Computed values

HfTa2Mo2C5 in C2/m, #12 by DFT (PBE) -> lattice constant a 10.55 Å, lattice constant b 3.141 Å, lattice constant c 7.739 Å, density 11.79 g/cm³, mean distance to the nearest neighbour 2.178 Å, β of the conventional cell 119.6 °
Mg2Hg2TeSe3 in R3m, #160 by DFT (PBEsol) -> energy of formation -0.61 eV/atom
ZnSnO2 in P4mm, #99 by rev-vdW-DF2 -> energy of formation -1.27 eV/atom
Zn2SiO4-II by DFT (PBEsol) -> volume 11.4 Å³/atom; vs experimental value: Zn2SiO4 (R-3): volume = 12.46 Å³/atom (diffraction)
Rb2Cr4O7 in Cm, #8 by PBE+U -> energy of formation -2.04 eV/atom
Pb3Ge7 in Cm by DFT (PBE) -> mean distance from the Pb site to its 4 nearest neighbours 2.874 Å
alpha-GeTe in R3m, #160 by DFT (PBEsol) -> shear modulus (Hill average) 37.68 GPa, Young's modulus (Hill average) 91.23 GPa, elastic constant C11 112.5 GPa, elastic constant C12 21.67 GPa, elastic constant C13 34.51 GPa; vs experimental value: shear modulus = 23.4 GPa (ultrasonic pulse-echo time of flight), Young's modulus = 50.9 GPa (resonant ultrasound spectroscopy at room temperature)
Cu2InGaO4 in P-3m1, #164 by PBE+D3 -> shear modulus (Hill average) 41.03 GPa, Young's modulus (Hill average) 111.6 GPa, elastic constant C11 173.5 GPa, elastic constant C12 77.50 GPa, elastic constant C13 96.93 GPa
SnSi2 in P-3m1, #164, at the lattice parameters of GeSi2 by GFN1-xTB (tight binding) -> elastic constant C44 13.67 GPa
In2GaAlN4 in Pm, #6 by TASK -> calculated band gap 1.72 eV
Hf3S5Se in P3m1 by LDA (VWN) -> calculated band gap 0.31 eV; vs experimental value: Hf3S5Se (alloy, P-3m1): band gap = 1.73 eV (300 K, optical absorption edge)
In2Al2PSb3 in Pmm2 by DFT (PBEsol) -> energy of formation -0.13 eV/atom
Ni3Al7 in Im-3m, #229 by DFT (LDA) -> energy of formation -0.50 eV/atom
BiSbSe2Te in R3m by PET-OMAD-S+D3(BJ) (machine-learned potential) -> shear modulus (Hill average) 23.39 GPa, Young's modulus (Hill average) 60.31 GPa, elastic constant C11 81.48 GPa, elastic constant C12 27.04 GPa, elastic constant C13 37.46 GPa, elastic constant C33 63.44 GPa
AgHF2 in R-3m by PET-MAD-S 1.6+D3(BJ) (machine-learned potential) -> volume 13.6 Å³/atom
TaMo2N3 in P-3m1, #164, at 3 gigapascals by DFT (PBEsol) -> density of states within about 0.2 eV of the Fermi level 0.550 states/eV per atom
Hf2ZrSe4Te2 in C2/m, #12, +4.5% isotropic strain within the (100) plane by rVV10 -> energy relative to the unstrained cell 21.45 meV/atom, mean in-plane stress, positive in tension 2.537 GPa
MgSiO3 in R32, #155, +2.4% uniaxial deformation along [1-100] by rigid-ion Morse (force field) -> energy relative to the unstrained cell 3.541 meV/atom, uniaxial stress, positive in tension 5.034 GPa
spinel Si3N4 by SevenNet-0 (machine-learned potential) -> energy relative to the P63/m structure 176.5 meV/atom
MnRhGe in P-62m, #189, uniaxial ε_[1-100] = -3%, ε⊥ = 0 by DFT (PBEsol) -> mean distance to the nearest neighbour 2.467 Å, shortest distance from Rh to its first shell of neighbours 2.394 Å, longest distance from Rh to its first shell of neighbours 2.428 Å
SrHfCu10 in P6/mmm, #191 by SevenNet-l3i5 (machine-learned potential) -> energy of formation -0.03 eV/atom
In2GaAl3N6 in Cm by DFT (LDA) (remark: doubtful: it includes the strain energy of another functional's geometry) -> energy of formation -1.02 eV/atom
ZrTiSi4 in F222, #22 by revPBE (remark: doubtful: it includes the strain energy of another functional's geometry) -> energy of formation -0.50 eV/atom
Fe2CoNiB2 in Pma2, #28, +1.5% isotropic strain within the (001) plane by DFT (PBEsol) -> lattice constant a 4.253 Å, lattice constant b 5.018 Å, lattice constant c 4.885 Å, density 7.994 g/cm³, mean distance to the nearest neighbour 2.117 Å, shortest distance from Ni to its first shell of neighbours 2.130 Å
Pb4Cd2Se4TeS in Amm2, #38 by DFT (r2SCAN) (remark: doubtful: it includes the strain energy of another functional's geometry) -> energy of formation -0.59 eV/atom
CdSnSb2 in R3m, -0.75% uniaxial strain along [1-100] by DFT (PBEsol) -> lattice constant a 4.602 Å, lattice constant c 22.30 Å, density 5.750 g/cm³, mean distance to the nearest neighbour 2.780 Å, shortest distance from Sb to its first shell of neighbours 2.728 Å, longest distance from Sb to its first shell of neighbours 2.916 Å
MgZnO2 in P-4m2, +1.8% shear strain between [100] and [001] by GW (G0W0 from PBE) -> calculated band gap 3.91 eV; vs experimental value: Mg0.5Zn0.5O (alloy): band gap = 4.5 eV (film, metastable solid solution)
Li5VP2O9 in I4/mcm, #140, +0.5% isotropic strain within the (100) plane by MACE-MPA-0 (machine-learned potential) -> energy relative to the unstrained cell 0.239 meV/atom, mean in-plane stress, positive in tension 0.743 GPa
BiGa3Se2Te4 in R3m by rev-vdW-DF2 -> volume 26.8 Å³/atom
Cu3GeO4 in Cm, #8 by rev-vdW-DF2 -> volume 11.2 Å³/atom
Ba3ZrTi2O9 in P4mm, #99, +1% uniaxial deformation along [001] by DFT (r2SCAN) -> volume 13.6 Å³/atom
Cd2TiGeO6 in R3, #146, -1% isotropic strain within the (0001) plane by DFT (PBE) -> calculated band gap 2.26 eV